compound & symmetry & system & theory & remark & result & expt. \\
\hline
lonsdaleite Si & - & - & modified Tersoff (force field) & - & cell volume per atom 20.0 Å³/atom & Si (Fd-3m): volume = 20.02 Å³/atom (diffraction) \\
ThCr2Si2-type BaPd2As2 & - & - & PET-OMAD-S (machine-learned potential) & without LO-TO splitting & highest phonon wavenumber at q = 0 (without LO–TO splitting) 179 cm⁻¹ & - \\
monoclinic GaAlAs2 & C2/m, monoclinic & on the lattice of GaAlP2 & DFT-PBEsol & - & Hill shear modulus 33.57 GPa; polycrystalline Young's modulus (Hill) 91.34 GPa; VRH Poisson's ratio 0.360; longitudinal acoustic velocity (polycrystalline average) 5.561 km/s; polycrystalline transverse sound velocity 2.597 km/s; Debye temperature derived from elastic moduli 317.7 K & - \\
orthorhombic PtPdNi3 & Imm2, orthorhombic & - & PBEsol+DMFT & - & maximum long-time d-shell magnetic moment in the paramagnetic phase 0.469 Bohr magnetons; largest instantaneous d-shell moment m_inst 1.059 Bohr magnetons; quasiparticle mass enhancement 1/Z 2.156 & - \\